Calculated properties

cubic Ba2TaMoO6 (Fm-3m, No. 225), pair: Mo Ta / PET-OMATPES, in a cluster expansion on structures that the potential relaxed and DFT didn't / disordering temperature from a cluster expansion fitted to a machine-learning potential: 2380 K / temperature of complete disorder from a cluster expansion fitted to a machine-learned potential: 2490 K / proportion of antisites at 1000 K predicted by a cluster expansion of machine learning interatomic potential energies: 0.1 % / chemical ordering energy from a cluster expansion fitted to a machine-learning potential: 28 meV atom⁻¹
B20 FeSi / PBE / bulk modulus: 218 GPa; vs lab value: bulk modulus = 178 GPa (X-ray diffraction in a diamond anvil cell)
tetragonal TmOI (P4/nmm, No. 129) / vdW-DF-cx / atomic volume: 22.4 Å³ per atom; vs lab value: volume = 23.22 Å³/atom (diffraction)
CsBi(SeO4)2 (P-3) / HSE06 / computed minimum direct band gap: 4.90 eV
monoclinic CaTcSiO5 (C2/c, No. 15) / r2SCAN / ρ: 4.31 g/cm3 / E_hull (compound itself excluded from the hull): 1 meV atom⁻¹ / cohesive energy (E_coh): 6.07 eV per atom
Sr(N3)2 (Fddd) / the learned potential PET-MAD / energy of the lowest-lying other structure found minus that of the crystal (machine-learning interatomic potential at its own optimised geometries): -8 meV atom⁻¹
RbPt2S3 (R-3m) / HSE06 / computed minimum direct band gap: 2.15 eV
triclinic Si5P4H10 (P1, No. 1) / r2SCAN / atomic volume: 18.0 Å³ per atom
orthorhombic Pd3Ag2HgTe2 (Pmma, No. 51) / r²SCAN+rVV10 / formation enthalpy: -0.23 eV per atom
tetragonal Na2FeCl4 (I41/amd, No. 141) / r²SCAN+U / atomic volume: 23.4 Å³ per atom
rhombohedral LiCaCl3 (R3c, No. 161) / r²SCAN0 / atomic volume: 23.2 Å³ per atom
orthorhombic PbSnBr4 (Pmc21, No. 26) / r²SCAN+rVV10 / ρ: 5.88 g/cm3 / E_hull (compound itself excluded from the hull): 7 meV atom⁻¹ / cohesive energy (E_coh): 3.02 eV per atom
hexagonal Co4NiPt (P-6, No. 174) / PBE / anisotropy field μ0H_A (PBE): 2.6 T / magnetic hardness parameter κ (PBE): 0.98 / PBE upper limit on (BH)_max: 349 kJ/m³ / μ_0M (PBE): 1.32 T
monoclinic Rb2Sc2SnSe5 (P21/m, No. 11), compare: mixture / RPBE / RPBE equilibrium volume: 34.66 Å³ per atom / formation energy computed using the RPBE functional: -1.306 eV per atom
hexagonal Ti3AuC2 (P63/mmc, No. 194) / r2SCAN / net magnetization: 0.00 Bohr magnetons per atom
Co7Pt (P-6m2) / PBE / atomic volume: 11.6 Å³ per atom
KReCl6 (P42/m) / r2SCAN / max. atomic moment: 1.24 Bohr magnetons / μ0M: 0.10 T / absolute spin polarisation at the Fermi level: 100 % / energy gain of the FM state over the most stable alternative spin configuration: 14 meV per magnetic atom
hexagonal La3NbSb5 (P63/mcm, No. 193) / r2SCAN / computed E_gap: 0.00 eV
rhombohedral Co2MnWO6 (R3, No. 146) / r²SCAN+U / atomic volume: 11.0 Å³ per atom
UWB4 (Cmmm) / r2SCAN / shear modulus: 205 GPa / elastic modulus: 479 GPa
tetragonal Sr2Pd2Al (I4/mmm, No. 139) / r2SCAN / ρ: 5.06 g/cm3 / cohesive energy (E_coh): 3.49 eV per atom / electronic density of states at the Fermi level N(EF): 0.587 per eV per atom
trigonal RbYbLuF6 (P3m1, No. 156) / r2SCAN / net magnetization: 0.00 Bohr magnetons per atom
orthorhombic Tb3BO6 (Cmc21, No. 36) / PBE (remark: 4f moments left out) / net magnetization: 0.00 Bohr magnetons per atom
orthorhombic RuSeS (Pca21, No. 29) / r2SCAN / shear modulus: 115 GPa / elastic modulus: 280 GPa